Calculated properties

MnGeO3 (Pbca)
functional: rev-vdW-DF2
remark: in its own antiferromagnetic order
magnetic moment: 0.00 μB/atom

Cr (Im-3m)
functional: HSEsol
spin moment of Cr: 3.06 μB
observed: ordered moment 0.59 μB (bcc, for Cr, antiferromagnetic state)

MgO
functional: RPBE
isotropic shear modulus: 109 GPa
isotropic Young's modulus: 259 GPa
isotropic Poisson's ratio: 0.189
elastic constant C11: 243 GPa
elastic constant C12: 86.6 GPa
elastic constant C13: 86.6 GPa
observed: shear modulus 130.2 GPa (periclase (rocksalt), 298 K, adiabatic), Young's modulus 310 GPa (at room temperature, on a single crystal), Poisson's ratio 0.18 (rock salt, 293 K), C11 286 GPa (single crystal, 298 K, adiabatic), C12 95.1 GPa (periclase, single crystal, 298 K)

Ru
functional: OFR2
isotropic shear modulus: 210 GPa
isotropic Young's modulus: 523 GPa
isotropic Poisson's ratio: 0.247
elastic constant C11: 615 GPa
elastic constant C12: 203 GPa
elastic constant C13: 192 GPa
observed: shear modulus 173 GPa (hcp), Young's modulus 411.88 GPa, Poisson's ratio 0.25 (hcp, 298 K, annealed), C11 562.6 GPa (hcp, single crystal, 298 K, adiabatic), C12 188 GPa, C13 168.2 GPa (hcp, single crystal, 298 K)

ilmenite NiTiO3 (R-3)
functional: revPBE+D3
remark: D3 may have made this false
static dielectric constant: 25.0
observed: static permittivity 18 (ceramic)

olivine Mg2SiO4
functional: r2SCAN meta-GGA
cohesive energy: 5.85 eV per atom

tetragonal Ru2Ge3, on the r2SCAN structure
functional: HSE06 hybrid DFT
computed band gap: 0.83 eV
observed: band gap 0.34 eV (high-temperature, thermal gap)

lacunar spinel GaV4Se8 (F-43m)
functional: RPBE
magnetic moment: 0.38 μB/atom
observed: GaV4Se8 (rhombohedral distorted lacunar spinel, R3m): saturation moment per atom 0.06538 μB (1.8 K, SQUID magnetometry)

tetragonal BiOBr (P4/nmm)
functional: r2SCAN meta-GGA
cohesive energy: 3.39 eV per atom

CaCuP2O7 (P2_1/c)
functional: r2SCAN meta-GGA
lattice constant a: 5.233 Å
lattice constant b: 8.035 Å
lattice constant c: 13.256 Å
cell angle β: 111.72 degrees

Heusler Cu2NiSn
functional: r2SCANh
lattice constant a: 5.991 Å
observed: a = 5.92 Å (Cu2AlMn type (L21))

Cs2Hg6S7 (P4_2nm)
functional: HSEsol
formation energy: -0.54 eV/atom

brucite (Mg(OH)2)
functional: BLYP
volume: 9.1 Å³/atom
observed: volume 8.20 Å³/atom (diffraction)

delafossite CuGaO2 (R-3m)
functional: revPBE+D3
highest phonon at Γ with LO-TO splitting: 731 cm⁻¹

Pb2Nb2O3(SeO3)4 (C2/c), on the r2SCAN structure
functional: LC-ωPBE
computed least direct gap: 8.97 eV

monoclinic Ga2O3
functional: r2SCAN meta-GGA
remark: of the electrons alone, at long wavelengths
birefringence: 0.0305

In4(P2S6)3 (P21/c)
functional: r2SCANh
lattice constant a: 7.095 Å
lattice constant b: 10.585 Å
lattice constant c: 18.349 Å
cell angle β: 106.76 degrees

orthorhombic Al2W3O12
functional: HSE06, Reuss's bound, as under hydrostatic pressure
bulk modulus: 66 GPa

Ni2SiO4 spinel
functional: PBE0
spin moment of Ni: 1.72 μB
observed: Ni2SiO4 (Pnma): ordered moment 2.03 μB (for Ni, 2 K, neutron powder diffraction)

Tl2S (R3)
functional: PBE+D3
volume: 29.4 Å³/atom
observed: volume 28.71 Å³/atom (diffraction)

α-MnMoO4
functional: DFT (PBE)
remark: in its own antiferromagnetic order
magnetic moment: 0.00 μB/atom

Bi2MnTe4 (R-3m)
functional: r2SCAN0
computed least direct gap: 2.12 eV
observed: band gap 0.17 eV (single crystal, 30 K, infrared interband onset)

cubic In2O3
functional: LAK
computed least direct gap: 1.73 eV
observed: band gap 2.8 eV (cubic)

CsLu7Se11 (Cmce)
functional: r2SCAN meta-GGA
formation energy: -2.08 eV/atom